Simulation summary

| Compound | Symmetry | System | Theory | Remark | Result | experimental value |
|---|---|---|---|---|---|---|
| MgZnO2 | No. 160 | - | r2SCAN meta-GGA | - | calculated band gap Eg 2.04 eV | MgZnO2 (alloy, P63mc): band gap 4.5 eV (film) |
| HfTi3VN5 | Cm | -1% biaxial strain in the (100) plane | GFN1-xTB (tight binding) | - | atomic volume 8.7 Å3/atom | - |
| Pb2BiTaO6 | No. 225 | - | HSE06@PBE | - | calculated Eg^dir 1.987 eV | - |
| InGaAlN3 | No. 8 | - | DFT (PBEsol) | - | atomic volume 12.3 Å3/atom | - |
| MgAl2SiO6 | No. 164 | -3% biaxial strain in the (0001) plane | LDA (VWN) | - | effective mass of electrons 0.48 m_0 | - |
| In3Ga4AlAs8 | No. 6 | -1% biaxial strain in the (001) plane | DFT (PBE) | - | strain energy Es 2.010 meV per atom; mean in-plane normal stress in the tension-positive convention -1.191 GPa | - |
| Ag6InSn | P4/mmm | - | DFT-LDA | - | lowest optical-branch frequency at the BZ center (negative for an imaginary mode) 61.73 cm-1 | - |
| LuHfNbAl | No. 25 | - | DFT (PBEsol) | - | electronic density of states near the Fermi level (within about 0.2 eV) 1.298 states/eV per atom; mean magnitude of the group velocity on the Fermi surface 2.519 10⁵ m/s | - |
| beta-lithium aluminum hydride | - | +2% uniaxial strain along [001] | PET-OMAD-S+D3(BJ) (machine-learned potential) | - | atomic volume 8.0 Å3/atom | unstrained LiAlH4 (P21/c): volume 11.47 Å³/atom (diffraction) |
| KLi6BiO6 | No. 166 | - | MACE-MPA-0 (machine-learned potential) | - | ΔEf -1.81 eV atom⁻¹ | - |
| W4S7Se | No. 156 | -1% uniaxial strain along [11-20] | HSE06@PBE | - | calculated band gap Eg 1.33 eV | - |
| Ba2YTaO6 (barium yttrium tantalate) | No. 123 | +2% uniaxial strain along [110] | DFT (PBE) | - | effective mass of electrons 0.62 m_0 | - |
| VO2 (vanadium dioxide) | No. 26 | +4.5% biaxial strain in the (001) plane, other dimensions held | DFT (PBE) | not the ground state | maximum spin magnetic moment on a single atom 0.717 Bohr magnetons; strain energy Es 51.43 meV per atom; mean in-plane normal stress in the tension-positive convention 15.57 GPa | - |
| HfZrSi2O8 | Amm2 | at 3 GPa | PBE+D3(BJ) | - | effective mass of electrons 0.37 m_0 | - |
| In2ScAlO6 | No. 123 | - | DFT (PBE) | - | volumetric mass density 5.557 g/cm3; average nearest-neighbor distance 2.053 Å; lattice parameter a 3.925 Å; length of lattice vector c 7.711 Å; average In-site bond length (12 nearest neighbors) 2.760 Å | - |
| BiSbSe3 | - | sheet | DFT (PBEsol) | - | ionization potential (IP) 5.57 eV | - |
| CsCl-type cesium hydride | - | +2.25% shear strain between [110] and [001] | MACE-MPA-0 (machine-learned potential) | - | strain energy Es 0.243 meV per atom; shear stress τ 0.120 GPa | - |
| W2GeSi3 | No. 38 | - | BLYP | doubtful | electronic density of states near the Fermi level (within about 0.2 eV) 0.150 states/eV per atom | - |
| ZnSnPAs | I212121 | +0.75% uniaxial strain along [001] | DFT (PBEsol) | - | longest As bond length in the first coordination shell 2.604 Å; avg. transverse strain εT -0.251 % | - |
| Ge2SSe | - | sheet, +2% uniaxial strain along a shortest lattice vector | DFT (PBEsol) | - | ionization potential (IP) 4.50 eV | - |
| Li4TaFe3O8 | P2 | - | PBE+U | - | magnetic moment per atom 0.31 Bohr magnetons per atom | - |
| Ta2O5 | Pmm2 | -1% biaxial strain in the (001) plane | DFT (PBE) | - | atomic volume 12.6 Å3/atom | unstrained Ta2O5 (Pmmm): volume 12.73 Å³/atom (diffraction) |
| Sn3GeSSe7 | - | two-dimensional crystal, +1% biaxial strain in its plane | DFT (PBE) | doubtful | effective mass of electrons 0.36 m_0 | - |
| B4As3Sb | Cm | - | DFT (PBEsol) | doubtful | mean high-frequency relative permittivity 10.40; n_avg (long-wavelength limit, mean over directions) 3.225 | - |